Relaxed structures from a DFT study of Si on O's site in BeO (P63mc)

They can include metastable forms and reference structures, such as a clean host or a free molecule. Learned potentials proposed many of the starting structures, and made any amorphous part.

A periodic cell (Be52O51Si, charge +2), relaxed in r2SCAN with forces of up to 0.32 eV/Å left:
104
Lattice="6.7271 6.991 0 -2.6908 9.3213 0 4.0363 2.3303 8.741" pbc="T T T"
Be 0.008 6.188 0.023
Be 2.694 6.197 0.023
Be 5.407 6.187 0.04
Be 1.348 8.527 0.009
Be 3.982 8.569 0.049
Be 2.695 10.884 0.024
Be 1.357 13.206 0.019
Be 4.038 13.207 0.016
Be 1.381 3.858 0.063
Be 5.341 10.89 0.065
Si 6.624 8.637 1.067
O -1.298 8.476 1.634
O 0.09 10.871 1.641
O 1.296 3.842 1.726
O 4.017 3.906 1.689
O 0.003 6.201 1.671
O 2.675 6.196 1.688
O 5.363 6.289 1.702
O 1.319 8.534 1.657
O 3.878 8.566 1.683
O 2.683 10.9 1.671
O 5.286 11.002 1.702
O 4 13.261 1.665
Be -1.181 10.002 2.115
Be 2.683 3.075 2.208
Be 1.328 5.444 2.215
Be 4.011 5.438 2.203
Be 0.014 7.74 2.201
Be 2.601 7.761 2.212
Be 1.377 10.085 2.192
Be 3.992 10.132 2.22
Be 2.687 12.443 2.187
Be 5.337 12.521 2.21
Be 4.048 14.8 2.192
Be 5.09 7.8 2.337
Be 6.57 10.389 2.378
O 8.064 7.775 3.79
O 1.338 10.089 3.844
O 4.043 14.783 3.832
O 2.685 3.102 3.872
O 1.333 5.431 3.857
O 4.032 5.427 3.95
O -0.001 7.762 3.855
O 2.668 7.769 3.86
O 5.344 7.781 3.884
O 4.033 10.093 3.858
O 6.701 10.134 3.908
O 2.692 12.429 3.859
O 5.378 12.442 3.852
Be 4.04 3.828 4.293
Be 1.335 3.896 4.402
Be 2.618 6.25 4.358
Be 5.444 6.244 4.357
Be 1.326 8.546 4.397
Be 4.003 8.559 4.428
Be 6.725 8.552 4.368
Be -0.01 10.849 4.354
Be 2.684 10.842 4.353
Be 5.341 10.898 4.434
Be 4.062 13.232 4.35
Be 6.714 13.212 4.4
Be 5.394 15.544 4.37
Be 4.038 5.496 6.003
O 2.678 6.215 6.025
O 5.409 6.205 6.019
O 1.346 8.539 6.045
O 6.73 8.531 6.032
O 9.415 8.535 6.031
O 2.707 10.815 5.982
O 4.096 13.221 5.978
O 6.75 13.204 6.045
O 5.39 15.543 6.028
O 4.043 3.88 6.115
O 4.041 8.516 6.053
O 5.377 10.872 6.057
O 8.076 10.869 6.058
Be 2.91 12.3 6.419
Be 2.611 3.048 6.46
Be 2.688 7.772 6.588
Be 5.39 7.757 6.586
Be 8.065 7.752 6.577
Be 1.353 10.078 6.564
Be 4.054 10.055 6.578
Be 6.711 10.077 6.576
Be 5.428 12.427 6.574
Be 8.069 12.431 6.592
Be 4.071 14.755 6.568
Be 6.731 14.76 6.577
Be 4.202 3.866 7.714
O 2.832 12.358 8.003
O 6.733 5.427 8.225
O 2.699 7.739 8.225
O 5.385 7.714 8.239
O 8.094 7.78 8.237
O 4.06 10.054 8.209
O 6.745 10.075 8.22
O 5.425 12.413 8.212
O 8.09 12.42 8.236
O 6.732 14.762 8.229
O 8.085 17.095 8.216
O 9.532 10.136 8.316
O 4.057 5.262 8.491
Be 2.729 10.843 8.721
Be 4.092 13.187 8.725

A periodic cell (Be52O51Si, charge +2), relaxed in r2SCAN with forces of up to 0.16 eV/Å left:
104
Lattice="6.7271 6.991 0 -2.6908 9.3213 0 4.0363 2.3303 8.741" pbc="T T T"
Be 0.009 6.225 0.003
Be 2.701 6.238 0.016
Be 5.378 6.166 0.037
Be 1.351 8.55 0.017
Be 4.031 8.586 0.03
Be 0.023 10.912 0.036
Be 2.686 10.883 0.017
Be 1.34 13.203 0.019
Be 4.022 13.199 0.024
Be -1.342 8.459 0.058
Si 6.906 8.423 1.105
O 1.391 3.966 1.641
O 5.349 10.949 1.631
O 4.008 3.829 1.677
O 5.336 6.098 1.683
O 0.027 6.182 1.654
O 2.71 6.229 1.671
O -1.271 8.362 1.691
O 1.362 8.532 1.669
O 4.1 8.524 1.674
O -0.099 10.829 1.694
O 2.68 10.849 1.67
O 4.011 13.179 1.673
Be 6.724 10.32 2.129
Be 2.655 3.1 2.211
Be 3.992 5.366 2.204
Be 1.37 5.468 2.194
Be 0.068 7.672 2.221
Be 2.696 7.768 2.204
Be 1.379 10.063 2.216
Be 4.063 10.106 2.201
Be 2.68 12.402 2.199
Be 5.37 12.459 2.195
Be 4.035 14.692 2.218
Be 5.222 7.541 2.319
Be -1.164 9.763 2.391
O 1.343 5.434 3.84
O 2.699 7.779 3.838
O 4.042 10.098 3.844
O 6.732 10.091 3.781
O 5.383 12.426 3.849
O 2.686 3.095 3.871
O 4.028 5.418 3.872
O 0.019 7.746 3.868
O 5.378 7.744 3.859
O 8.098 7.71 3.911
O 1.343 10.092 3.851
O 2.678 12.422 3.88
O 4.046 14.737 3.858
Be 4.024 3.879 4.338
Be 1.331 3.889 4.357
Be 2.663 6.232 4.352
Be 5.41 6.195 4.379
Be 1.348 8.537 4.396
Be 6.736 8.543 4.357
Be 4.031 8.554 4.391
Be 0.013 10.858 4.4
Be 2.695 10.853 4.367
Be 5.385 10.873 4.37
Be 4.05 13.193 4.371
Be 6.729 13.191 4.395
Be 5.392 15.477 4.443
O 2.649 6.27 5.978
O 5.422 6.255 5.989
O 9.416 8.543 6.049
O 1.332 8.567 6.04
O 4.038 8.557 6.03
O 6.744 8.571 6.014
O 2.689 10.874 6.043
O 5.385 10.881 6.028
O 8.065 10.885 6.024
O 4.03 13.201 6.047
O 6.717 13.206 6.044
O 4.031 3.898 6.139
O 5.38 15.521 6.062
Be 4.03 5.684 6.419
Be 2.75 12.387 6.408
Be 9.319 10.046 6.475
Be 2.671 7.816 6.564
Be 5.406 7.816 6.553
Be 8.058 7.755 6.572
Be 1.34 10.091 6.587
Be 4.054 10.096 6.568
Be 6.717 10.109 6.568
Be 5.393 12.426 6.576
Be 8.059 12.453 6.557
Be 4.04 14.768 6.576
Be 6.728 14.757 6.586
Be 3.992 4.075 7.751
O 4.026 5.618 8.013
O 6.71 5.439 8.223
O 2.68 7.815 8.207
O 5.403 7.816 8.196
O 8.074 7.778 8.221
O 4.038 10.125 8.212
O 6.752 10.124 8.223
O 5.353 12.439 8.235
O 8.075 12.443 8.212
O 6.719 14.759 8.232
O 8.07 17.102 8.239
O 9.477 10.156 8.271
O 2.576 12.511 8.367
Be 5.394 6.278 8.721
Be 9.397 13.266 8.72

A periodic cell (Be112O111Si, charge +3, atomic moments summing to 0.6 μB), relaxed in r2SCAN with forces of up to 0.11 eV/Å left:
224
Lattice="-1.3454 11.6517 -4.3705 -9.4179 6.991 4.3705 9.4179 -2.3303 8.741" pbc="T T T"
O -1.346 8.554 -2.721
O 0.023 10.848 -2.746
O -2.698 10.901 -2.688
O -4.136 13.215 -2.687
Be -1.332 10.089 -2.162
Be -3.008 12.321 -2.004
O -1.335 5.411 -0.531
O -2.68 7.765 -0.538
O 0 7.756 -0.533
O -4.033 10.098 -0.532
O -1.344 10.1 -0.531
O 1.34 10.094 -0.54
O -5.398 12.427 -0.52
O -2.728 12.428 -0.491
O -6.729 14.757 -0.533
O 0.014 2.928 -0.251
Be -1.403 3.923 0.043
Be -2.696 6.224 -0.001
Be 0 6.214 0.011
Be -4.021 8.537 -0.002
Be -1.338 8.539 0.007
Be 1.341 8.539 0.005
Be -2.687 10.848 0.039
Be -5.367 10.876 0.011
Be -0.002 10.864 0.006
Be 2.676 10.872 -0.001
Be -6.734 13.219 0.014
Be -1.352 13.203 -0.003
Be -8.071 15.526 -0.001
Be -5.4 15.544 0.014
Be -9.394 17.829 -0.032
Be -4.075 13.223 0.056
Si -0.183 1.628 0.962
O -5.379 6.213 1.64
O -6.679 8.55 1.598
O -4.021 8.552 1.645
O -8.053 10.876 1.617
O -0.001 10.877 1.645
O 2.689 10.873 1.649
O -1.348 13.202 1.636
O -8.072 15.522 1.649
O -4.048 3.891 1.655
O 1.326 3.891 1.703
O -1.394 3.955 1.695
O -2.702 6.238 1.652
O -0.004 6.222 1.668
O 2.688 6.219 1.658
O -1.338 8.549 1.655
O 1.346 8.546 1.655
O 4.04 8.547 1.655
O -5.381 10.875 1.655
O -2.69 10.873 1.662
O -9.421 13.197 1.651
O -6.738 13.197 1.663
O -4.049 13.206 1.673
O -5.392 15.532 1.658
Be 1.514 0.679 2.2
Be -2.741 3.135 2.239
Be 2.705 3.103 2.213
Be -4.04 5.446 2.188
Be 4.036 5.437 2.188
Be -1.381 5.525 2.216
Be 1.361 5.496 2.214
Be -5.329 7.762 2.17
Be -2.684 7.789 2.189
Be 0.003 7.785 2.194
Be 2.689 7.777 2.188
Be -6.706 10.1 2.177
Be -4.031 10.101 2.193
Be -1.342 10.099 2.193
Be 1.34 10.099 2.183
Be 4.009 10.09 2.182
Be -8.08 12.434 2.196
Be -5.39 12.426 2.201
Be -2.693 12.426 2.193
Be -0.002 12.424 2.182
Be -6.734 14.749 2.193
Be -9.418 14.757 2.187
Be -4.058 14.753 2.197
Be -8.048 17.055 2.184
Be -0.05 3.464 2.378
O -8.006 7.741 3.668
O 1.333 0.782 3.796
O 4.028 0.775 3.829
O 2.688 3.107 3.844
O 5.378 3.11 3.834
O -6.717 5.427 3.818
O -4.033 5.439 3.837
O 4.04 5.446 3.837
O -5.366 7.765 3.818
O -2.685 7.773 3.842
O 2.7 7.776 3.842
O 5.408 7.8 3.841
O -6.739 10.09 3.833
O -4.042 10.099 3.837
O -1.346 10.098 3.841
O 1.347 10.096 3.835
O 4.059 10.104 3.834
O -8.091 12.388 3.85
O -5.393 12.421 3.847
O -2.695 12.428 3.838
O 0 12.425 3.83
O -6.736 14.748 3.842
O -4.048 14.751 3.84
O -2.702 3.112 3.865
O -0.018 3.137 3.882
O 1.343 5.447 3.856
O -1.348 5.452 3.861
O 0.003 7.77 3.852
Be -6.679 8.546 4.342
Be -2.696 15.473 4.32
Be 2.692 1.556 4.374
Be 5.354 1.565 4.368
Be -1.385 3.905 4.423
Be 1.372 3.897 4.406
Be 4.043 3.89 4.371
Be -5.372 6.21 4.362
Be -2.702 6.227 4.378
Be -0.001 6.229 4.386
Be 2.703 6.224 4.372
Be 5.386 6.215 4.366
Be 4.04 8.548 4.373
Be 6.751 8.5 4.401
Be -4.026 8.551 4.365
Be -1.344 8.552 4.369
Be 1.347 8.55 4.367
Be -8.028 10.878 4.42
Be -5.373 10.876 4.376
Be -2.694 10.875 4.368
Be -0.004 10.875 4.364
Be 2.674 10.877 4.365
Be 5.307 10.914 4.409
Be -6.729 13.202 4.377
Be -4.043 13.193 4.375
Be -1.345 13.184 4.364
Be 1.347 13.191 4.36
Be -5.396 15.526 4.371
O 6.713 -0.769 6.005
O 2.688 1.547 6.011
O 5.383 1.55 6.021
O -1.357 3.888 6.047
O 1.351 3.882 6.03
O 4.042 3.88 6.016
O 6.731 3.886 6.021
O -5.38 6.21 6.014
O -2.695 6.212 6.032
O 2.697 6.212 6.02
O 5.387 6.218 6.015
O -6.694 8.54 5.999
O -4.031 8.546 6.014
O -1.341 8.543 6.041
O 1.337 8.541 6.039
O 4.033 8.546 6.024
O -5.396 10.873 6.025
O -2.7 10.877 6.018
O -0.012 10.876 6.016
O 2.661 10.873 6.016
O -4.041 13.208 6.027
O -1.348 13.202 6.018
O 1.347 13.189 6.012
O -2.686 15.522 6.003
O -0.002 6.22 6.065
Be 0.001 3.094 6.544
Be 2.706 3.094 6.547
Be -1.366 5.434 6.541
Be 1.369 5.427 6.534
Be 4.048 5.426 6.544
Be -2.701 7.772 6.533
Be -0.003 7.784 6.519
Be 2.694 7.76 6.538
Be -1.356 10.116 6.54
Be 1.322 10.111 6.543
Be -0.003 12.422 6.55
Be -1.333 14.73 6.543
Be 4.031 0.773 6.552
Be 6.711 0.79 6.555
Be 5.385 3.109 6.552
Be 8.072 3.124 6.556
Be -4.047 5.428 6.55
Be 6.733 5.438 6.556
Be 5.35 7.732 6.571
Be -5.346 7.758 6.551
Be -4.039 10.102 6.552
Be 3.943 10.088 6.579
Be -2.695 12.425 6.552
Be 2.679 12.424 6.558
Be -4.052 14.745 6.558
O 4.043 0.771 8.203
O 6.741 0.771 8.219
O 0 3.093 8.19
O 2.707 3.093 8.19
O 5.392 3.102 8.204
O -4.048 5.432 8.202
O -1.351 5.431 8.24
O 1.363 5.424 8.202
O 4.054 5.43 8.19
O -2.714 7.771 8.188
O 2.708 7.768 8.186
O -1.356 10.114 8.194
O 1.342 10.11 8.196
O -2.691 12.439 8.206
O -0.002 12.43 8.205
O -1.339 14.769 8.198
O -0.001 7.764 8.328
O 8.235 -1.477 8.413
Be 0.024 6.161 8.559
Be 5.361 1.566 8.746
Be 1.362 3.834 8.693
Be 4.047 3.877 8.727
Be -2.746 6.234 8.689
Be 2.737 6.218 8.696
Be -1.443 8.602 8.679
Be 1.437 8.596 8.682
Be -2.704 10.892 8.739
Be -0.006 10.886 8.737
Be -1.341 13.195 8.741
Be -0.006 7.841 10.206
O 1.364 3.834 10.339
O -0.012 6.215 10.432
O -1.371 8.556 10.357
Be -1.421 5.395 10.526
Be 1.565 5.305 10.793
Be 2.723 3.063 10.91
Be 0.107 6.24 11.982

A periodic cell (Be112O111Si, charge +6), relaxed in r2SCAN with forces of up to 0.18 eV/Å left:
224
Lattice="-1.3454 11.6517 -4.3705 -9.4179 6.991 4.3705 9.4179 -2.3303 8.741" pbc="T T T"
O -1.349 8.548 -2.724
O -2.681 10.86 -2.726
O -4.01 13.206 -2.729
Be -2.787 12.361 -2.088
Be -1.677 9.887 -2.041
O -1.344 10.098 -0.553
O 1.34 10.098 -0.561
O -1.342 5.439 -0.523
O -2.687 7.769 -0.544
O -0.003 7.764 -0.533
O -4.021 10.099 -0.544
O -5.376 12.432 -0.543
O -2.695 12.426 -0.517
O -6.72 14.771 -0.545
O -0.04 3.042 -0.406
Be -2.708 6.246 0.013
Be 0.014 6.232 0.019
Be -4.034 8.546 0.002
Be -1.338 8.517 0.035
Be 1.337 8.517 0.026
Be -5.349 10.885 0.001
Be -2.704 10.88 0.048
Be -0.001 10.861 0.01
Be -6.708 13.233 -0.011
Be -4.054 13.213 0.029
Be -8.067 15.521 -0.018
Si 0.043 1.473 0.075
Be -1.381 13.215 0.06
Be -1.444 4.048 0.175
O -4.014 3.88 1.623
O -5.364 6.22 1.634
O 2.683 6.216 1.647
O -4.035 8.548 1.643
O 4.025 8.545 1.643
O -6.734 8.562 1.633
O -8.012 10.91 1.562
O -5.371 10.875 1.645
O -0.004 10.872 1.633
O 2.682 10.878 1.646
O -9.422 13.206 1.645
O -6.727 13.207 1.64
O -8.079 15.544 1.642
O 0.038 1.466 1.694
O -1.36 3.906 1.711
O 1.338 3.884 1.657
O -2.686 6.224 1.653
O -0.002 6.217 1.661
O -1.344 8.545 1.654
O 1.337 8.547 1.65
O -2.687 10.874 1.657
O -4.042 13.204 1.655
O -1.356 13.208 1.664
O -5.389 15.54 1.651
Be -2.715 3.108 2.24
Be 2.732 3.181 2.212
Be -4.016 5.45 2.189
Be 4.034 5.447 2.181
Be -1.353 5.511 2.241
Be 1.352 5.486 2.209
Be -5.357 7.772 2.167
Be -2.691 7.786 2.192
Be -0.002 7.78 2.202
Be 2.676 7.767 2.185
Be -6.697 10.119 2.163
Be -4.028 10.1 2.189
Be -1.346 10.097 2.197
Be 1.328 10.094 2.189
Be 3.985 10.069 2.179
Be -8.065 12.449 2.17
Be -5.376 12.426 2.183
Be -2.702 12.425 2.202
Be -0.017 12.42 2.193
Be -6.696 14.715 2.184
Be -4.043 14.747 2.184
Be -9.414 14.759 2.199
Be -0.01 3.308 2.295
Be -7.745 16.893 2.309
Be 1.425 1.152 2.4
O 4.016 0.779 3.829
O -2.694 3.107 3.85
O 2.683 3.105 3.836
O 5.373 3.116 3.824
O -6.704 5.426 3.803
O -4.034 5.442 3.832
O 1.34 5.438 3.848
O 4.028 5.436 3.831
O -8.054 7.75 3.839
O -5.381 7.767 3.827
O -2.688 7.773 3.839
O 2.689 7.771 3.834
O 5.378 7.765 3.827
O -6.745 10.093 3.83
O -4.042 10.095 3.834
O -1.346 10.096 3.839
O 1.348 10.101 3.832
O 4.048 10.104 3.824
O -8.084 12.416 3.825
O -5.393 12.427 3.832
O -2.699 12.425 3.838
O -0.001 12.424 3.83
O -6.74 14.758 3.827
O -4.054 14.752 3.829
O 1.343 0.781 3.854
O 0.001 3.109 3.851
O -1.343 5.448 3.862
O 0 7.769 3.851
Be 5.336 1.583 4.322
Be -2.718 15.492 4.317
Be 4.038 -0.761 4.387
Be 2.716 1.573 4.423
Be -4.039 3.892 4.373
Be -1.367 3.897 4.401
Be 1.356 3.9 4.403
Be 4.036 3.897 4.372
Be -5.366 6.215 4.352
Be -2.694 6.228 4.367
Be 0.004 6.225 4.379
Be 2.691 6.218 4.365
Be 5.365 6.191 4.358
Be 6.7 8.41 4.386
Be 4.019 8.533 4.362
Be -6.601 8.59 4.384
Be -4.013 8.554 4.363
Be -1.345 8.553 4.361
Be 1.345 8.551 4.359
Be -5.351 10.895 4.362
Be -2.691 10.873 4.364
Be -0.006 10.872 4.362
Be 2.672 10.872 4.365
Be 5.289 10.866 4.414
Be -7.976 10.95 4.398
Be -6.717 13.213 4.37
Be -4.042 13.195 4.363
Be -1.352 13.177 4.355
Be 1.331 13.19 4.356
Be -5.394 15.526 4.361
O 6.717 -0.771 6.003
O 2.671 1.559 6.033
O 5.314 1.578 5.984
O -1.35 3.883 6.031
O 1.343 3.887 6.037
O 4.028 3.889 6.022
O 6.729 3.863 6.016
O -5.4 6.212 6.011
O -2.694 6.219 6.019
O 2.689 6.214 6.019
O 5.381 6.209 6.015
O -6.733 8.546 6.015
O -4.051 8.541 6.016
O -1.344 8.544 6.044
O 1.343 8.549 6.032
O 4.038 8.55 6.006
O -5.386 10.882 6.011
O -2.696 10.87 6.016
O 0 10.879 6.013
O 2.704 10.878 6.005
O -4.044 13.2 6.018
O -1.35 13.19 6.01
O 1.358 13.196 6.003
O -2.714 15.515 5.992
O 0.003 6.223 6.062
Be 6.508 0.764 6.414
Be 5.358 3.127 6.544
Be -3.992 5.427 6.543
Be -1.361 5.428 6.518
Be 1.363 5.432 6.532
Be 4.026 5.433 6.547
Be -2.707 7.772 6.518
Be 0.006 7.786 6.47
Be 2.695 7.763 6.522
Be -4.034 10.106 6.542
Be -1.347 10.12 6.525
Be 1.345 10.122 6.522
Be -2.705 12.411 6.544
Be 0.002 12.418 6.539
Be 2.698 12.415 6.55
Be -4.082 14.727 6.539
Be -1.427 14.692 6.481
Be 3.982 0.773 6.554
Be -0.004 3.104 6.56
Be 2.686 3.112 6.563
Be 8.079 3.165 6.566
Be 6.689 5.389 6.553
Be 5.303 7.736 6.565
Be -5.361 7.76 6.569
Be 4.01 10.09 6.563
Be 8.319 0.52 7.192
O 6.885 0.73 8.099
O 8.109 -1.56 8.213
O 4.055 0.778 8.193
O 0.002 3.107 8.223
O 2.689 3.11 8.226
O 5.392 3.103 8.195
O -4.053 5.44 8.194
O -1.37 5.426 8.198
O 1.344 5.426 8.239
O 4.041 5.439 8.198
O -2.718 7.77 8.198
O 2.73 7.769 8.17
O -1.35 10.109 8.199
O 1.359 10.138 8.172
O -2.692 12.431 8.206
O 0.002 12.436 8.201
O -1.361 14.75 8.186
O 0.006 7.773 8.323
Be -0.024 6.137 8.539
Be -1.436 8.595 8.587
Be 1.517 8.65 8.635
Be 1.347 3.854 8.701
Be 4.04 3.9 8.726
Be -2.725 6.208 8.677
Be 2.726 6.227 8.707
Be -2.707 10.885 8.722
Be 0.005 10.889 8.723
Be -1.341 13.169 8.727
Be 5.292 1.612 8.756
Be 0.122 7.83 9.956
O -1.326 8.511 10.391
O 1.329 3.902 10.51
O -0.072 6.287 10.451
Be -1.412 5.353 10.751
Be 1.362 5.501 10.757
Be 2.79 3.056 10.859
Be 1.363 3.791 12.397

A periodic cell (Be112O111Si, charge +5, atomic moments summing to 0.4 μB), relaxed in r2SCAN with forces of up to 0.14 eV/Å left:
224
Lattice="-1.3454 11.6517 -4.3705 -9.4179 6.991 4.3705 9.4179 -2.3303 8.741" pbc="T T T"
O -1.342 8.551 -2.719
O -2.686 10.87 -2.723
O -4.02 13.21 -2.729
Be -1.505 9.99 -2.103
Be -2.784 12.37 -2.097
O 1.344 10.098 -0.552
O -1.342 5.442 -0.521
O -2.689 7.772 -0.539
O 0.002 7.766 -0.533
O -4.024 10.1 -0.542
O -1.346 10.098 -0.544
O -5.377 12.435 -0.542
O -2.698 12.427 -0.523
O -6.717 14.775 -0.547
O -0.039 3.052 -0.415
Be -9.392 17.761 -0.171
Be 0.017 6.237 0.019
Be -2.709 6.251 0.014
Be -4.034 8.549 0.005
Be -1.341 8.529 0.023
Be 1.345 8.53 0.016
Be -5.346 10.885 0
Be -2.699 10.872 0.036
Be 0 10.862 0.01
Be -6.705 13.239 -0.008
Be -4.05 13.216 0.025
Be -1.363 13.211 0.035
Be -8.06 15.516 -0.011
Si 0.036 1.485 0.076
Be -1.434 4.045 0.171
O -4.017 3.882 1.621
O -5.38 6.22 1.644
O 2.688 6.218 1.648
O -4.04 8.55 1.649
O 4.037 8.547 1.648
O -6.742 8.557 1.639
O -8.01 10.916 1.56
O -5.375 10.877 1.645
O -0.003 10.876 1.64
O 2.688 10.881 1.646
O -9.419 13.205 1.646
O -6.725 13.216 1.642
O -8.073 15.545 1.645
O -5.384 15.542 1.65
O 0.027 1.505 1.696
O -1.353 3.903 1.71
O 1.342 3.886 1.655
O -2.69 6.224 1.654
O 0 6.219 1.66
O -1.346 8.548 1.653
O 1.345 8.549 1.651
O -2.691 10.876 1.655
O -4.04 13.208 1.651
O -1.353 13.207 1.65
Be -2.713 3.114 2.234
Be 2.715 3.143 2.213
Be 4.036 5.442 2.182
Be -4.03 5.452 2.186
Be -1.351 5.503 2.237
Be 1.354 5.477 2.205
Be -5.363 7.77 2.17
Be -2.692 7.787 2.19
Be 0 7.784 2.194
Be 2.683 7.769 2.184
Be -6.701 10.113 2.164
Be -4.03 10.103 2.188
Be -1.347 10.101 2.191
Be 1.331 10.098 2.184
Be 3.988 10.07 2.179
Be -5.375 12.432 2.184
Be -2.697 12.429 2.193
Be -0.015 12.427 2.186
Be -8.061 12.456 2.172
Be -6.703 14.742 2.188
Be -9.409 14.764 2.197
Be -4.04 14.753 2.182
Be 1.436 0.865 2.31
Be 0.007 3.246 2.282
Be -7.897 16.987 2.251
O 1.346 0.775 3.846
O 4.019 0.78 3.826
O -2.695 3.111 3.845
O 2.687 3.109 3.838
O 5.377 3.12 3.826
O -6.719 5.435 3.828
O -4.035 5.445 3.829
O 1.343 5.442 3.844
O 4.033 5.441 3.831
O -5.377 7.77 3.83
O -2.687 7.775 3.84
O 0.004 7.774 3.847
O 2.693 7.774 3.834
O 5.384 7.766 3.83
O -6.742 10.096 3.83
O -4.039 10.101 3.835
O -1.344 10.1 3.836
O 1.35 10.105 3.831
O 4.048 10.107 3.825
O -8.077 12.421 3.826
O -5.387 12.428 3.832
O -2.693 12.431 3.834
O 0.001 12.429 3.829
O -6.731 14.761 3.833
O -4.046 14.755 3.83
O 0 3.112 3.851
O -1.342 5.451 3.858
O -8.061 7.746 3.85
Be 5.332 1.585 4.321
Be -2.704 15.489 4.323
Be 4.035 -0.767 4.376
Be 2.699 1.571 4.398
Be -4.037 3.897 4.375
Be -1.359 3.896 4.392
Be 1.356 3.898 4.393
Be 4.033 3.899 4.369
Be -5.361 6.216 4.36
Be -2.693 6.228 4.367
Be 0.006 6.227 4.374
Be 2.694 6.219 4.364
Be 5.37 6.192 4.365
Be 6.702 8.409 4.397
Be 4.024 8.534 4.365
Be -6.598 8.593 4.393
Be -4.012 8.558 4.362
Be -1.342 8.556 4.359
Be 1.349 8.554 4.357
Be -5.351 10.897 4.369
Be -2.687 10.88 4.362
Be -0.005 10.879 4.359
Be 2.671 10.879 4.364
Be 5.289 10.871 4.414
Be -7.971 10.956 4.403
Be -6.71 13.22 4.372
Be -4.037 13.198 4.364
Be -1.348 13.192 4.357
Be 1.328 13.206 4.36
Be -5.387 15.528 4.363
O 6.723 -0.77 6.006
O 2.672 1.561 6.022
O 5.316 1.583 5.985
O -1.348 3.887 6.023
O 1.344 3.891 6.027
O 4.031 3.894 6.02
O 6.732 3.872 6.022
O -5.389 6.214 6.014
O -2.695 6.22 6.02
O 2.692 6.219 6.016
O 5.382 6.213 6.019
O -6.732 8.54 6.015
O -4.043 8.547 6.016
O -1.341 8.548 6.043
O 1.345 8.555 6.031
O 4.043 8.554 6.007
O -5.388 10.876 6.015
O -2.692 10.879 6.014
O -0.001 10.886 6.01
O 2.699 10.885 6.003
O -4.04 13.201 6.017
O -1.344 13.207 6.017
O 1.348 13.211 6.011
O -2.696 15.512 6.001
O 0 6.23 6.055
Be 6.508 0.768 6.419
Be 3.978 0.778 6.548
Be 5.359 3.139 6.547
Be -4.014 5.428 6.547
Be -1.362 5.429 6.516
Be 1.363 5.435 6.527
Be 4.029 5.438 6.55
Be -2.704 7.771 6.519
Be 0.009 7.788 6.47
Be 2.701 7.765 6.521
Be -4.033 10.111 6.543
Be -1.347 10.126 6.525
Be 1.343 10.129 6.521
Be -2.696 12.425 6.544
Be 0.001 12.429 6.542
Be 2.688 12.431 6.547
Be -4.064 14.727 6.541
Be -1.352 14.728 6.51
Be -0.001 3.104 6.55
Be 2.686 3.114 6.556
Be 8.08 3.171 6.57
Be 6.706 5.421 6.559
Be 5.333 7.742 6.568
Be -5.358 7.762 6.562
Be 4.007 10.094 6.563
Be 8.326 0.494 7.181
O 6.879 0.737 8.1
O 8.104 -1.554 8.214
O 4.053 0.783 8.193
O 0 3.107 8.202
O 2.69 3.111 8.208
O 5.388 3.107 8.2
O -4.047 5.44 8.199
O -1.367 5.427 8.199
O 1.344 5.44 8.212
O 4.038 5.442 8.203
O -2.716 7.773 8.2
O 2.732 7.771 8.17
O -1.347 10.109 8.2
O 1.363 10.141 8.171
O -2.689 12.432 8.207
O 0.004 12.435 8.206
O -1.342 14.759 8.213
O 0.009 7.776 8.323
Be -0.018 6.136 8.544
Be -1.435 8.596 8.597
Be 1.521 8.653 8.634
Be 1.345 3.862 8.713
Be 4.027 3.899 8.733
Be -2.723 6.208 8.677
Be 2.717 6.225 8.71
Be -2.704 10.888 8.729
Be 0.008 10.89 8.726
Be -1.342 13.165 8.737
Be 5.293 1.616 8.754
Be 0.13 7.828 9.957
O 1.332 3.905 10.398
O -1.325 8.509 10.395
O -0.07 6.29 10.456
Be -1.403 5.348 10.755
Be 1.372 5.447 10.8
Be 2.717 3.097 10.885
